Simulation summary

compound; space group; system; lab value; functional; calculated band gap [eV]
zirconium nitride ZrN; P63/mmc; spin-paired calculation; ZrN (phase not stated): band gap = 0 eV (metallic, no gap); DFT (r2SCAN); 0.00
rhombohedral BaO3Ti; -; -; BaO3Ti (tetragonal, P4mm): band gap = 3.3 eV; hybrid DFT (HSE06); 3.83
silver indium telluride AgInTe2; Pma2; -; AgInTe2 (I-42d): band gap = 0.96 eV; r2SCAN+rVV10; 0.00
lithium magnesium chloride Li2MgCl4; I-42m; -; -; r2SCAN+rVV10; 6.19
KSb(BO3)2; R-3c; -; -; DFT (r2SCAN); 4.33
barium europium titanium oxide BaEu2TiO5; Immm; -; -; DFT (r2SCAN); 0.00
BLiO2; Cmc21; -; BLiO2 (P21/c): optical gap = 7.56 eV (vacuum-UV transmission cutoff); DD-r2SCANH; 9.48
chalcopyrite AlCuS2; I-42d; -; band gap = 3.49 eV (chalcopyrite, 300 K, direct, electroreflectance); DD-r2SCANH with spin-orbit coupling; 3.45
molybdenum bromide MoBr3; Pmmn; -; -; r2SCAN+rVV10; 1.92
lithium yttrium arsenide LiYAs; P63/mmc; -; -; DFT (PBE); 0.00
EuCuAs; I41md; -; EuCuAs (hexagonal BeZrSi-type, P63/mmc): band gap = 0 eV (metallic, no gap); DFT (PBE); 0.00
Al2CdS3Se; R-3m; -; -; hybrid DFT (HSE06); 2.89
sodium nickel sulfide Na2Ni3S4; Fmmm; -; -; hybrid DFT (HSE06); 1.70
strontium cobalt tantalum oxide Sr2CoTaO6; Fm-3m; -; -; hybrid DFT (HSE06); 3.99
Ba2Na2OTe2; I4/mmm; -; -; hybrid DFT (HSE06); 2.45
ZrSe; P63/mmc; -; -; hybrid DFT (HSE06); 0.00
Ti-Ag-Al compound Ti2AgAl; P4/mmm; -; -; DFT (r2SCAN); 0.00
lead tin fluoride PbSnF8; Cmmm; -; -; hybrid DFT (HSE06); 3.93
nickel iron gallium sulfide NiFeGa2S5; R3m; -; -; r2SCAN+rVV10; 0.64
Al3LiP2S2; F-43m; -; -; DFT (r2SCAN); 1.53
rubidium potassium aluminum fluoride RbK2AlF6; Fm-3m; -; -; hybrid DFT (HSE06); 8.25
cesium thallium yttrium telluride CsTlY2Te4; P63/mmc; -; -; hybrid DFT (HSE06); 1.49
CaPd3P; Aea2; -; -; r2SCAN+rVV10; 0.00
potassium sodium palladium telluride KNaPdTe2; Imm2; -; -; hybrid DFT (HSE06); 0.73
huntite-type YGa3(BO3)4; R32; -; -; DD-r2SCANH with spin-orbit coupling; 8.50
vanadium iridium carbide V2IrC; P63/mmc; -; -; DFT (r2SCAN); 0.00
BaH2Ni3O10V2; R-3m; -; -; DFT (r2SCAN); 1.45
strontium lanthanum tantalum oxide SrLaTaO5; C2; -; -; hybrid DFT (HSE06); 5.29
La-Zn-Ga compound LaZn2Ga2; P4/nmm; -; -; DFT (r2SCAN); 0.00
Ra2Ba2Ta2O9; P-3m1; -; -; hybrid DFT (HSE06); 4.76
B2Li2Na2O5; Cmcm; -; -; hybrid DFT (HSE06); 6.26
cesium chromium telluride CsCr3Te3; P63/m; -; -; DFT (PBE); 0.00